- wurtzite indium phosphide in P6₃mc: HSE06+D3 calculated electronic band gap 1.66 eV [lab value: InP (P63mc): band gap 1.42 eV (nanostructure, 300 K, photoluminescence)]